According to rMS-RPBEl, La₂PtGe [Amm2] has a volume per atom of 26.1 A^3/atom.

According to AM05+U, Mg₃Cd₃Se₂Te₄ [P3m1] has a volume per atom of 31.7 A^3/atom.

At the r2SCAN+D3(BJ) level, VMoS4 [Pm] shows a volume per atom of 17.3 A^3/atom.

According to DFT-LDA, Al₂SSe₂ [I4₁md] has a volume per atom of 25.9 A^3/atom.

According to HISS+SOC, SnHg₂ZnTe₄ [P4̄m2] has a volume per atom of 35.3 A^3/atom.

According to vdW-DF3-opt2, AsSBr [P1̄] (at p = 2 GPa) has a volume per atom of 23.5 A^3/atom.

According to r2SCAN+SOC, Ir2AgAuSn8 [I4/mmm] has a volume per atom of 23.2 A^3/atom.

According to DFT (r2SCAN), ordered CsK₀.₅Rb₀.₅AuP [Pm] has a volume per atom of 32.8 A^3/atom.

At the DFT (PBEsol) level, NbWMoC₃ [Cm] shows a volume per atom of 10.6 A^3/atom.

According to SevenNet-l3i5+D3(BJ) (machine-learned potential), ordered Mg₀.₈Zn₀.₂S [R3m] has a volume per atom of 21.7 A^3/atom.

According to r2SCAN+D3(BJ), Mo₃SnS₇Te [P3m1] has a volume per atom of 19.8 A^3/atom.

According to TM, trigonal BaSi2 [P-3m1] (at 2 GPa) has a volume per atom of 23.6 A^3/atom. As measured, BaSi2 (P-3m1) at ambient pressure has a volume of 25.20 Å³/atom (diffraction).

According to hybrid DFT (HSE06), ZrRh₂Li [P4/mmm] has a volume per atom of 14.8 A^3/atom.

At the DFT (r2SCAN) level, NaLaS2 [R-3m] shows a volume per atom of 25.6 A^3/atom.

At the DFT (r2SCAN) level, K₂NaZnF₆ [I4/m] (remark: doubtful) shows a volume per atom of 14.1 A^3/atom.

According to MACE-MPA-0 (machine-learned potential), PdAuSn₂ [P3̄m1] has a volume per atom of 22.1 A^3/atom.

At the PET-OMat-S+D3(BJ) (machine-learned potential) level, Hg2SeTe [I-42d] shows a volume per atom of 32.3 A^3/atom.

At the DFT (PBEsol) level, WGeSi [I4mm] shows a volume per atom of 14.1 A^3/atom.

At the PET-MAD-S 1.6 (machine-learned potential) level, ordered Al₀.₂₅In₀.₇₅P₀.₇₅Sb₀.₂₅ [Pm] (uniaxially strained by +2.4% along [100]) shows a volume per atom of 26.5 A^3/atom.

At the DFT (PBEsol) level, LaPd₄Zn [Cmmm] (biaxially strained by -4.5% in the (100) plane) shows a volume per atom of 16.9 A^3/atom.

At the DFT (PBEsol) level, ordered SrZn₁.₅Hg₀.₅Al₂ [Amm2] shows a volume per atom of 20.7 A^3/atom.

According to SevenNet-0 (machine-learned potential), GeSn2 [P3m1] (+1.5% uniaxial strain along [0001]) has a volume per atom of 32.5 A^3/atom.

According to DFT-LDA, ordered Ga₀.₅Al₀.₅As₀.₅Sb₀.₅ [Pmm2] (biaxially strained by -2.4% in the (001) plane) has a volume per atom of 24.5 A^3/atom.

At the DFT-LDA level, ZrSn2S2Se4 [P3m1] shows a volume per atom of 23.6 A^3/atom.